Computed values

r2SCAN+rVV10 predicts that a neutral In vacancy defect (site 1 of 2) in Rh2O3(III)-type In₂O₃ (40-atom host supercell) has a net spin moment of the cell of 3 μB and a largest spin moment on one atom of 0.777 μB.
Experimentally, HfSi (Pnma) has a = 6.889, b = 3.772, c = 5.223 Å (diffraction, on the paper's own axes) and a density of 10.27 g/cm³ (FeB type). PBE gives FeB-type HfSi a lattice constant a of 6.899 Å, a lattice constant b of 3.794 Å, a lattice constant c of 5.248 Å, a density of 9.990 g/cm³, a mean distance to the nearest neighbour of 2.591 Å and a shortest distance between two atoms of 2.473 Å.
LDA predicts that As replacing Ge (site 2 of 6) in SiGe (P3m1) (site fraction 1/18) has a substitution energy of 0.55 eV.
PBEsol predicts that the (110) surface of HfTiC2 (P4/mmm) (11.2 Å film) has a density of states within about 0.2 eV of the Fermi level of 0.188 states/eV per atom.
SevenNet-0 (machine-learned potential) gives a neutral vanadium vacancy defect in a sheet of VWS₄ (36-atom simulation cell, with respect to the elemental phases) a formation energy of 4.42 eV.
PBEsol gives Ni₂PdPtGe₄ (Pm) a mean distance from Ge to its 6 nearest neighbours of 2.491 Å.
MACE-MPA-0 (machine-learned potential) predicts that Ti₂SrBaO₆ (Cm) has a volume of 12.9 Å³/atom.
RPBE gives V₃TiO₈ (C2/m) (remark: doubtful: it includes the strain energy of another functional's geometry) a formation energy of -2.31 eV/atom.
PBEsol gives AlB₂N₂P (Imm2) a volume of 13.1 Å³/atom.
PBE gives SnGeO₄(010) (Cmmm) (10.0 Å thick layer) an ionization potential of 7.17 eV.
PBE predicts that a two-dimensional structure of HfSTe (P3m1) (4-layer) (remark: doubtful) has a work function of 4.96 eV.
rigid-ion Morse (force field) predicts that the (001) surface of Mg3Zn2O5 (Immm) (7.5 Å film) has a surface energy of 2.00 J/m2.
r2SCAN gives CuO (P4₂/mmc) a density of states within about 0.4 eV of the Fermi level of 0.567 states/eV per atom.
PBE+D3(BJ) predicts that Br replacing Se (site 3 of 3) in Sn₄S₅Se₃ (P3m1) (x_Br = 16.7%) (remark: doubtful) has a net spin moment of the cell of 0.232 μB and a largest spin moment on one atom of 0.050 μB.
PBEsol gives CuCo(112̄0) (P6̄m2) (6.1 Å thick layer) a magnetic moment of 0.84 μB/atom.
r2SCAN predicts that B1 YAs(001) (11.7 Å thick layer) (remark: doubtful: it includes the strain energy of another functional's geometry) has a surface energy of 0.74 J/m2.